First-principles data

[DFT-r2SCAN] IrPtSi2 (No. 31), -0.75% [010] uniaxial strain: DOS near EF (about ±0.2 eV) = 0.121 states/eV per atom
[DFT-r2SCAN] NaV3Ni2O8 (No. 8): total magnetic moment per atom = 0.1 μ_B/atom
[DFT (LDA)] ScInGeSiO7 (No. 1): V/N = 12 Å³/atom
[SevenNet-l3i5 (machine-learned potential)] FeCo7 (P4/mmm), +2.25% shear strain between [110] and [001]: total energy per atom referenced to zero strain = 2.894 meV atom⁻¹, shear stress = 3.761 GPa
[DFT (LDA)] WTaC2 (P4/mmm), on the lattice of NbTaC2: DOS near EF (about ±0.2 eV) = 0.406 states/eV per atom, Fermi-surface average of vF = 8.174 10⁵ m/s
[r²SCAN+D3(BJ)] PbSnI6 (R3), -1.6% uniaxial strain along [11-20]: V/N = 42 Å³/atom
[MACE-MPA-0 (machine-learned potential)] Na3MnCPO7 (No. 11), -0.8% [010] uniaxial strain: total energy per atom referenced to zero strain = 0.192 meV atom⁻¹, uniaxial tensile stress (negative in compression) = -0.628 GPa
[PET-OMAD-S+D3(BJ) (machine-learned potential)] TeCrO6 (No. 6): compression modulus = 39 GPa
[DFT-PBE] ZrMo2N3 (No. 12): mean bond length between the Mo site and its 6 nearest neighbours = 2.204 Å
[DFT (LDA)] Ge3Si (R3m) (remark: without LO-TO splitting): highest Γ-point phonon frequency = 401 cm-1
[MACE-MPA-0 (machine-learned potential)] NbSe2, sheet, +1.5% uniaxial strain in its plane, at right angles to a shortest lattice vector (remark: without LO-TO splitting): highest Γ-point phonon frequency = 288 cm-1
[PET-OMAD-S+D3(BJ) (machine-learned potential)] SnO2 (C2/c): V/N = 15 Å³/atom; vs expt.: SnO2 (P42/mnm): volume 11.92 Å³/atom (diffraction)